GFN1-xTB (tight binding) run on cubic BAs (space group F-43m) finished: mean atomic volume = 13 Å³/atom [experiment: volume = 13.63 Å³/atom (diffraction)]
r2SCAN run on Hg3SSe2 (space group Cc, No. 9), In at the Hg position (In_Hg) (site 3 of 3), 1 in 18 (remark: doubtful) finished: substitutional energy = -0.7 eV
r2SCAN run on Ga5N4P (space group R3m, No. 160), neutral vacant Ga site (Va_Ga) (site 2 of 5), 30-atom cell finished: density of electronic states g(E) within roughly 0.4 eV on either side of the Fermi level = 0.264 states/eV per atom
PBEsol run on SrAuSbTe3 (space group P21/m, No. 11) finished: ΘD (elastic) = 164.8 K